Computed values

We ran r2SCAN on MoNb₅ [Cmmm, orthorhombic] and found that its mean atomic volume is 17.6 Å3/atom.
When iron monoaluminide (FeAl) [Imma, orthorhombic] (at p = 2 GPa) is calculated with r2SCAN, the a-axis lattice constant is 3.122 Å, the lattice parameter b is 3.990 Å, the unit-cell edge length c is 8.053 Å, the crystal density is 5.483 g/cm³, the mean nearest-neighbour (NN) spacing is 2.466 Å and the shortest Fe–X distance (X in the first shell) is 2.391 Å. Experiment gives FeAl (Pm-3m) at ambient pressure a density of 5.56 g/cm³.
When ZnO [Pm-3n] is calculated with r2SCAN, the crystal density is 4.666 g/cm³, the mean nearest-neighbour (NN) spacing is 1.973 Å, the a-axis lattice constant is 5.580 Å and the Zn-site bond length averaged over the 4 nearest neighbours is 1.973 Å. Experimentally, ZnO (zincite, P63mc) has a density of 5.6 g/cm³ (synthetic).
When InYRbCsO₄ [P2/m, monoclinic] is calculated with r2SCAN+D3(BJ), the directionally averaged hole effective mass (harmonic mean) is 1.181 m0.
We ran DD-r2SCANH on Al2Sn4O11 [P-1] and found that its theoretical band gap is 4.49 eV.
When Sn₂Ge₃C [P3m1, trigonal] (+1.2% equibiaxial strain in (101̄0)) is calculated with PBEsol, the mean atomic volume is 22.6 Å3/atom.
We ran SevenNet-0 (machine-learned potential) on Ag2CdO4 [I41/a] and found that its compression modulus is 101 GPa.
When TaLi₇O₆ [R3, rhombohedral] (+2.4% [0001] uniaxial strain) is calculated with WC, the strain-induced change in total energy is 2.172 meV atom⁻¹ and the uniaxial stress σ (positive in tension) is 3.099 GPa.
We ran HSE06 on Na₂GeClBr₃ [Immm, orthorhombic] and found that its theoretical smallest valence-to-conduction band gap at the same k-point is 1.673 eV.
When InCa₂SbO₆ [C2/m, monoclinic] (-1.6% equibiaxial strain in (100)) is calculated with HSE06, the theoretical band gap is 3.95 eV. When unstrained InCa2SbO6 (P21/c) is measured, the band gap is 4.5 eV (powder, diffuse reflectance).
When Sn₂Au [Fm3̄m, cubic] is calculated with OFR2 (remark: doubtful), the ⟨vF⟩ is 9.609 10⁵ m/s.
We ran PET-MAD-S 1.6 (machine-learned potential) on perovskite potassium trifluoromagnesate [Pm3̄m, cubic] and found that its average κL at room temperature is 7.912 W/(m K) and its directionally averaged lattice thermal conductivity at room temperature without isotope scattering is 7.985 W/(m K). In the lab, KMgF3 (Pm-3m) shows a thermal conductivity of 10 W/(m K) (295 K).
When zinc-blende GaN [F-43m] is calculated with AFQMC, the energy of cohesion is 4.570 eV atom⁻¹. Experimentally, GaN (wurtzite, P63mc) has a cohesive energy of 4.48 eV per atom.
We ran r2SCAN on AlB2-type titanium diboride [P6/mmm, hexagonal] (-0.75% [112̄0] uniaxial strain) (remark: without LO-TO splitting) and found that its maximum zone-center phonon frequency (no LO-TO splitting) is 917 1/cm.
When MgLa2 [Cmcm] (+1% biaxial strain in the (001) plane) is calculated with N12-SX, the electronic DOS in a window of about ±0.2 eV centered on the Fermi energy is 0.915 states/eV per atom.
When PbAg₂STe₂ [Cmc2₁, orthorhombic] is calculated with LDA, the electronic DOS in a window of about ±0.4 eV centered on the Fermi energy is 0.624 states/eV per atom.
When TiTaNiAu [P4mm] is calculated with LAK, the mean atomic volume is 16.1 Å3/atom.
We ran SCAN+rVV10 on Ca2AsH [P-3m1] and found that its mean atomic volume is 25.1 Å3/atom.
We ran G0W0+BSE on LiCuF2 [R-3m] and found that its Eb (lowest direct exciton) is 1.902 eV and its refractive index at 589 nm including excitonic effects is 1.978.
We ran rev-vdW-DF2 on PtSnS₂Se₂ [P3̄m1, trigonal] (-1% equibiaxial strain in (0001)) (remark: without LO-TO splitting) and found that its maximum zone-center phonon frequency (no LO-TO splitting) is 320 1/cm.
When HfSn₂GeN₄ [Cm, monoclinic] (+1% [010] uniaxial strain) is calculated with PBEsol, the mean atomic volume is 15.3 Å3/atom.
When MgLa3Y2 [P4/mmm] (-0.75% uniaxial strain along [110]) is calculated with r2SCAN (remark: doubtful: it relaxed to a cell whose proportions differ from the given one's by over 8%), the electronic DOS in a window of about ±0.2 eV centered on the Fermi energy is 1.411 states/eV per atom, the strain-induced change in total energy is 0.152 meV atom⁻¹ and the uniaxial stress σ (positive in tension) is -0.144 GPa.
We ran r2SCAN on Al₂PdHf [P4/mmm, tetragonal] and found that its formation energy from the elements is -0.61 eV atom⁻¹.
We ran LDA on Hg₂CdZnTe₄ [P4̄2m, tetragonal] (remark: doubtful: it includes the strain energy of another functional's geometry) and found that its formation energy from the elements is -0.24 eV atom⁻¹.